DFT results

VO(OH)2 (C2/c, #15); r2SCAN+U+rVV10 (remark: the magnetic order is undecided); net magnetic moment μ: 0.17 μ_B/atom
Rb2Na(CO3)F (C2, #5); DFT-r2SCAN; net magnetic moment μ: 0.00 μ_B/atom
Sc6Sb5Te (C2/m, #12); DFT-r2SCAN; net magnetic moment μ: 0.00 μ_B/atom
melilite Sr2CoSi2O7; r2SCAN+U; net magnetic moment μ: 0.00 μ_B/atom [observed: saturation moment per atom 0.2917 μB (single crystal, in a saturating field, 2 K, high-field magnetization up to 32 T)]
WC-type ZrTe; DFT-r2SCAN; net magnetic moment μ: 0.00 μ_B/atom
Fe3Pt (P-6m2, #187); DFT-r2SCAN; net magnetic moment μ: 0.00 μ_B/atom [observed: Fe3Pt (Cu3Au (L1_2) type, ordered, Pm-3m): saturation moment per atom 2.2 μB (extrapolated to 0 K, magnetization)]
NaCaNiH6 (F-43m, #216); DFT-r2SCAN; net magnetic moment μ: 0.00 μ_B/atom
TmMn6InSn5 (P-6m2, #187); DFT-r2SCAN (remark: 4f moments left out); net magnetic moment μ: 0.00 μ_B/atom
Fr2K4Co2O5 (P42/mnm, #136); r2SCAN+rVV10; net magnetic moment μ: 0.00 μ_B/atom
LiScSb (P4/nmm); DFT-r2SCAN; net magnetic moment μ: 0.00 μ_B/atom
K3V3O8 (P-3m1, #164); r2SCAN+U; net magnetic moment μ: 0.00 μ_B/atom
DyTi2Ga4 (I4/mmm, #139); DFT-r2SCAN (remark: 4f moments left out); net magnetic moment μ: 0.00 μ_B/atom